Computed values

Al3AsP2 [C222_1] was studied in DFT (PBEsol) (remark: doubtful), where its average electron effective mass equals 0.31 m_e.
Within DFT (PBEsol), LaNaO6Ru2 [Amm2] (remark: doubtful: it includes the strain energy of another functional's geometry) is found to have an enthalpy of formation of -1.78 eV per atom.
Within MACE-MPA-0 (machine-learned potential), BaClCsI2 [P4/mmm] (remark: without LO-TO splitting) is found to have an ω_max(Γ) of 205 cm^-1.
Within MACE-MPA-0 (machine-learned potential), Bi2O6Sr [P-31m] is found to have a lowest zone-center optical phonon frequency (negative if imaginary) of 79.52 cm^-1.
ordered Hf0.5Ti0.5C [Pmmn] was studied in PET-MAD-S 1.6 (machine-learned potential), where its Hill shear modulus equals 176.2 GPa, its VRH Young's modulus equals 418.7 GPa, its VRH Poisson's ratio equals 0.188, its polycrystalline longitudinal sound velocity equals 7.089 km/s, its vt (polycrystal) equals 4.395 km/s and its Debye temperature ΘD from the average sound velocity equals 641.2 K.
Ca2CrO6Sb [P2_1/m] was studied in r2SCAN meta-GGA, where its maximum local spin moment equals 2.830 Bohr magnetons. In the lab, Ca2CrO6Sb (P21/c) shows an ordered moment of 2.564 μB (for Cr, 2 K, neutron powder diffraction).
Within DFT (PBE), AgAsClIn [I2_12_12_1] ((001) biaxial strain, ε = +2%) is found to have a V/N of 30.4 Å3/atom.
Within DFT (PBE), Hf2In4V3 [P6_3/mcm] is found to have an enthalpy of formation of 0.13 eV per atom.
rhombohedral IKO3 [R3m] was studied in PBE+D4 (remark: doubtful: it includes the strain energy of another functional's geometry), where its enthalpy of formation equals -0.75 eV per atom. Experiment gives IKO3 (P1) a formation enthalpy of -508.4 kJ/mol (298 K).
Within r2SCAN meta-GGA, Al2CoRu [Fm-3m] is found to have an enthalpy of formation of -0.65 eV per atom.
C2GaV [R3m] was studied in MACE-MPA-0 (machine-learned potential), where its C44 equals 47.90 GPa, its VRH Poisson's ratio equals 0.336, its polycrystalline longitudinal sound velocity equals 6.979 km/s, its vt (polycrystal) equals 3.466 km/s and its Debye temperature ΘD from the average sound velocity equals 505.1 K.
O6SeSn3 [P-1] ((001) biaxial strain, ε = +1.6%) was studied in rev-vdW-DF2, where its calculated bandgap equals 1.62 eV.